ZnAlSbS (space group No. 160) / PET-OMat-S (machine-learned potential) (remark: without LO-TO splitting) / ω_max(Γ): 402 cm⁻¹
IrPS (space group No. 198) / r2SCAN+D3(BJ) (remark: without LO-TO splitting) / ω_max(Γ): 482 cm⁻¹
ordered PtSe1.5Te0.5 (space group No. 156), at 0.5 GPa / r2SCAN+D3(BJ) (remark: without LO-TO splitting) / ω_max(Γ): 222 cm⁻¹
Rb2LiBi (space group Cmcm) / PBEsol (remark: without LO-TO splitting) / ω_max(Γ): 407 cm⁻¹
Y2Sc3In2N7 (space group No. 160), (0001)-plane biaxial strain: -4.5%, cell clamped out of plane / PBEsol (remark: without LO-TO splitting) / ω_max(Γ): 672 cm⁻¹
LaHgO6I (space group No. 149) / r2SCAN+D3(BJ) (remark: without LO-TO splitting) / ω_max(Γ): 716 cm⁻¹
hcp In (space group No. 194) / r²SCAN (remark: without LO-TO splitting) / ω_max(Γ): 103 cm⁻¹
PdZn (space group No. 12) / r²SCAN (remark: without LO-TO splitting) / ω_max(Γ): 222 cm⁻¹
BiTe (space group No. 225), in the InTe lattice / r²SCAN (remark: without LO-TO splitting) / ω_max(Γ): 129 cm⁻¹ [expt.: BiTe (P-3m1): highest zone-centre phonon = 128 cm⁻¹ (film, Raman at room temperature)]
Pd3NaAg2O6 (space group No. 10) / PBEsol (remark: without LO-TO splitting) / ω_max(Γ): 594 cm⁻¹
PbSiO4 (space group No. 82) / r²SCAN (remark: without LO-TO splitting) / ω_max(Γ): 912 cm⁻¹
AuAsO2 (space group P21/m), +1.6% biaxial strain in the (001) plane / PBEsol (remark: without LO-TO splitting) / ω_max(Γ): 634 cm⁻¹
ScPd5P (space group P4/mmm) / HSE06 (remark: without LO-TO splitting) / ω_max(Γ): 327 cm⁻¹
MoNiAl2 (space group P4/mmm) / HSE06 (remark: doubtful: differences from other cells or methods may come from unequal k-meshes, smearings or other settings; without LO-TO splitting) / ω_max(Γ): 401 cm⁻¹
Ba3HfZrSnO9 (space group P3m1) / r²SCAN (remark: without LO-TO splitting) / ω_max(Γ): 789 cm⁻¹
SnTe2 (space group No. 194) / vdW-DF3-opt2 (remark: without LO-TO splitting) / ω_max(Γ): 129 cm⁻¹
In4Al4PAs7 (space group R3m) / r²SCAN (remark: without LO-TO splitting) / ω_max(Γ): 437 cm⁻¹
Pb3SnS4 (space group R-3m), -1.2% biaxial strain in the (0001) plane / SevenNet-0 (machine-learned potential) (remark: without LO-TO splitting) / ω_max(Γ): 235 cm⁻¹
AlPO4 (space group No. 13) / PBEsol (remark: without LO-TO splitting) / ω_max(Γ): 927 cm⁻¹
K3Br2Cl (space group No. 63) / r²SCAN (remark: without LO-TO splitting) / ω_max(Γ): 162 cm⁻¹
CuGaS2 (space group No. 166) / PBEsol (remark: without LO-TO splitting) / ω_max(Γ): 435 cm⁻¹ [expt.: CuGaS2 (chalcopyrite, I-42d): highest zone-centre phonon = 372 cm⁻¹ (Raman spectroscopy)]
InHgBi2P2 (space group No. 6), in the InHgBi2As2 lattice / PBEsol (remark: without LO-TO splitting) / ω_max(Γ): 210 cm⁻¹
SnBr2I2 (space group No. 15), at 4.5 GPa / rVV10 (remark: without LO-TO splitting) / ω_max(Γ): 248 cm⁻¹
Pb4SnTe5 (space group R-3m), -3% biaxial strain in the (0001) plane / MACE-MPA-0 (machine-learned potential) (remark: without LO-TO splitting) / ω_max(Γ): 142 cm⁻¹
Mn2B2Si (space group No. 65) / r²SCAN (remark: without LO-TO splitting) / ω_max(Γ): 967 cm⁻¹
InGa3As2Sb2 (space group R3m), +1.5% biaxial strain in the (11-20) plane / PBEsol (remark: without LO-TO splitting) / ω_max(Γ): 242 cm⁻¹
TlSe-type In0.5Ga0.5Te (space group No. 140), at 1 GPa / MACE-MPA-0 (machine-learned potential) (remark: without LO-TO splitting) / ω_max(Γ): 213 cm⁻¹
Ga4AlP4Sb (space group No. 44) / PBEsol (remark: without LO-TO splitting) / ω_max(Γ): 431 cm⁻¹
Y2AgSn (space group No. 225) / PET-OMat-S (machine-learned potential) (remark: without LO-TO splitting) / ω_max(Γ): 147 cm⁻¹
CdSnPAs (space group No. 160) / PBEsol (remark: without LO-TO splitting) / ω_max(Γ): 316 cm⁻¹
MgZn4Se4Te (space group No. 8) / PET-OMAD-S (machine-learned potential) (remark: without LO-TO splitting) / ω_max(Γ): 285 cm⁻¹
CsRbZnSe (space group F-43m) / r2SCAN+D3(BJ)-ATM (remark: without LO-TO splitting) / ω_max(Γ): 92 cm⁻¹